Computed values

| Formula | Symmetry | Functional | Remark | V/N [A^3/atom] | experiment |
|---|---|---|---|---|---|
| Rb2LiInCl6 | Fm-3m | r²SCAN+D3(BJ) | - | 25.6 | - |
| Au3PS3 | R3c | PBEsol | - | 20.3 | - |
| Li2O | Fm-3m | MS2 | - | 8.2 | volume = 8.26 Å³/atom (diffraction) |
| Zn2CdMgSe4 | P3m1, #156 | PET-MAD-S 1.6 (machine-learned potential) | - | 25.1 | - |
| Ir3Ru | Pm-3m, #221 | PET-OMAD-S (machine-learned potential) | - | 13.9 | - |
| ZrBaO2 | R3m, #160 | MACE-MPA-0 (machine-learned potential) | - | 19.9 | - |
| SnRb2Br3I3 | Fmm2, #42 | PBEsol | - | 38.0 | - |
| ZrHf2Se6 | P-31m, #162 | SevenNet-l3i5+D3(BJ) (machine-learned potential) | - | 24.6 | - |
| GeSi3 | R3m, #160 | GFN1-xTB (tight binding) | - | 22.5 | - |
| pyrochlore lanthanum dititanate | Fd-3m, #227 | MACE-MPA-0 (machine-learned potential) | - | 13.1 | La2Ti2O7 (P21): volume = 12.65 Å³/atom (diffraction) |
| NbOSe | P63mc, #186 | LDA | - | 16.3 | - |
| SnSb | I-4m2 | MACE-MPA-0 (machine-learned potential) | - | 28.5 | SnSb (Fm-3m): volume = 28.79 Å³/atom (diffraction) |
| Pb2ZrTiO6 (PZT 50/50) | P4/mmm, #123 | MACE-MPA-0 (machine-learned potential) | - | 13.7 | - |
| BAlNP | R3m, #160 | PET-MAD-S 1.6 (machine-learned potential) | - | 11.5 | - |
| In | Fm-3m | PBE+D3(BJ) | - | 26.2 | In (I4/mmm): volume = 26.14 Å³/atom (diffraction) |
| Al2Ge2O7 | C2/c, #15 | SevenNet-0 (machine-learned potential) | - | 11.9 | volume = 11.39 Å³/atom (diffraction) |
| Si2GeO6 | C2 | PBEsol | - | 13.1 | - |
| InTl2GaSe4 | P2/m | MACE-MPA-0 (machine-learned potential) | - | 26.6 | - |
| Pd2BaAs2 | P4/mmm, #123 | r2SCAN | - | 22.3 | - |
| VTa2NbSe8 | P-1, #2 | PET-OMat-S (machine-learned potential) | not the ground state | 22.2 | - |
| ZrO2 (zirconia) | Pca21, #29 | SevenNet-l3i5+D3(BJ) (machine-learned potential) | - | 11.6 | volume = 11.28 Å³/atom (diffraction) |
| VTiO4 | P21/m, #11 | PBEsol | - | 15.9 | - |
| CdNiPt2 | C2/m, #12 | LDA | - | 14.5 | - |
| Cd4SeTe3 | Cm | PBE | - | 34.6 | - |
| Ga2AlAsSb2 | Imm2 | r2SCAN | - | 26.9 | - |
| Au3Ag | P-3m1, #164 | EAM (force field) | - | 16.9 | - |
| Bi2Al3V3Sb | C2, #5 | LDA | - | 17.1 | - |
| BaNaP | P-62m, #189 | PBE+D3 | doubtful: the cell isn't fully relaxed | 28.4 | volume = 28.37 Å³/atom (diffraction) |
| Al2GaAsP2 | Imm2, #44 | PBE | - | 21.7 | - |
| BiSn2Sb3Te8 | Pm, #6 | PBE | - | 32.8 | - |
| AgAlTe2 (silver aluminum telluride) | P3m1, #156 | PBEsol | - | 30.3 | AgAlTe2 (I-42d): volume = 29.31 Å³/atom (diffraction) |
| Li3Na3Cl4Br2 | C2/m, #12 | LDA | - | 19.4 | - |